First-principles data

At the PET-OMat-S (machine-learned potential) level, orthorhombic Sr2Mn4PbSi3 [Amm2] shows a volume per atom of 19.5 Å³ per atom.
According to r2SCAN meta-GGA, Cd5ZnS3Se3 [P3m1] (-0.75% biaxial strain in the (10-10) plane) has a volume per atom of 26.0 Å³ per atom.
According to N12, MgAg2MnO4 [P2/m] has a volume per atom of 11.6 Å³ per atom.
According to HSE06 hybrid DFT, orthorhombic La2Cu2O5 [Pbam] (+1.6% biaxial strain parallel to (100)) has a volume per atom of 12.6 Å³ per atom. Experiment gives unstrained La2Cu2O5 (Pbam) a volume of 12.44 Å³/atom (10 K, diffraction).
At the GGA-PBEsol level, tetragonal Ba2Au4InSi3 [P-4m2] shows a volume per atom of 21.8 Å³ per atom.
According to HSE06 hybrid DFT, tetragonal MgLi2SnS4 [P-42m] has a volume per atom of 22.0 Å³ per atom.
According to GGA-PBEsol, cubic KReF6 [Fm-3m] (uniaxially strained by +2% along [110]) has a volume per atom of 22.9 Å³ per atom.
According to MACE-MPA-0 (machine-learned potential), Fe2CoNi [P-6m2] has a volume per atom of 11.6 Å³ per atom.